According to r2SCAN+rVV10, Ge4S2Se5Te [P3m1] has an atomic volume of 22.7 Å^3/atom.
At the r2SCAN+SOC level, intermetallic InCu [P6_3/mmc, No. 194] (external pressure of 20 GPa) shows an atomic volume of 15.8 Å^3/atom.
At the LDA level, intermetallic PtNi [R-3m, No. 166] shows an atomic volume of 12.7 Å^3/atom.
At the r2SCAN+D3(BJ) level, Cs2TaOCl5 [I4mm, No. 107] shows an atomic volume of 29.3 Å^3/atom.
According to PET-OMAD-S (machine-learned potential), Al3P2As [P3m1, No. 156] (+1.5% uniaxial strain parallel to [1-100]) has an atomic volume of 21.4 Å^3/atom.
At the PBEsol level, intermetallic CrAu5 [Cmmm, No. 65] (biaxially strained by -0.75% in the (001) plane) shows an atomic volume of 16.5 Å^3/atom.
At the PBEsol level, HfW2N2 (hafnium tungsten nitride) [Immm, No. 71] shows an atomic volume of 11.8 Å^3/atom.
According to TM, scheelite-type LaAsO4 has an atomic volume of 13.3 Å^3/atom.
According to BLYP, Hf2OSe [P6_3/mmc, No. 194] has an atomic volume of 16.2 Å^3/atom.
At the r2SCAN+SOC level, intermetallic Mg3Pt2PdGa3 [P-62m, No. 189] shows an atomic volume of 16.8 Å^3/atom.
At the HSE06 level, spinel ZnGa2O4 [Fd-3m] shows an atomic volume of 10.3 Å^3/atom.
When unstrained GaTe (C2/m) is measured, the volume is 29.94 Å³/atom (diffraction). At the rVV10 level, hexagonal GaTe [P6_3/mmc, No. 194] (+1.2% uniaxial strain parallel to [1-100]) shows an atomic volume of 31.9 Å^3/atom.
According to SevenNet-0 (machine-learned potential), thortveitite-type Sc2Ge2O7 [C2/m] has an atomic volume of 12.9 Å^3/atom.
According to r2SCAN, intermetallic Ti2Zn2Sn [Cmmm, No. 65] has an atomic volume of 16.5 Å^3/atom.
At the r2SCAN level, Cu4LiI5 (copper lithium iodide) [R-3m, No. 166] shows an atomic volume of 24.0 Å^3/atom.
At the PBEsol level, intermetallic Nb3RuMo4 [P4/mmm, No. 123] shows an atomic volume of 15.9 Å^3/atom.